Calculated properties

With PBEsol, we obtain for In₂Ag₂Cu₄Pd (C2/m) a lowest zone-centre optic mode frequency (negative when imaginary) of 64.03 cm-1.
Calculations on MnMgSe₂ (P4̄m2) (+2% biaxial (001) strain at constant perpendicular cell length) with PBEsol yield a harmonic average of the effective mass of holes over crystal directions of 0.345 m₀, a largest local spin magnetic moment μ_spin of 4.303 Bohr magnetons, a MCA energy (positive for easy-axis anisotropy) of 0.025 meV/atom, a MCA energy density (+ easy axis, − easy plane) of 0.154 MJ/m³, a local orbital moment on the most magnetic species of 0.012 Bohr magnetons and a strain energy Es of 6.588 meV/atom.
Calculations on HfV2SiC4 (P3m1) (at 4 GPa) with r2SCAN yield an atomic volume of 11.8 Å³/atom.
With r2SCAN, we obtain for AgMn₃Ti₈ (P4/mmm) an atomic volume of 15.1 Å³/atom.
Calculations on Ga3Sb2 (R-3m) with PBEsol yield an electronic density of states near the Fermi level (within about 0.2 eV) of 0.463 states/eV per atom.
Calculations on Pt2RuNiSi4 (Pm) with LAK (remark: doubtful: it includes the strain energy of another functional's geometry) yield an E_form of -0.56 eV per atom.
Calculations on PtCo (Amm2) with optPBE-vdW (remark: doubtful: it includes the strain energy of another functional's geometry) yield an E_form of -0.04 eV per atom. Measurements on PtCo (P4/mmm) find a formation enthalpy of -25 kJ/mol, or -0.13 eV/atom (thermochemical compilation).
Calculations on ZnVPO6 (Cm) with PBEsol yield an E_form of -2.05 eV per atom.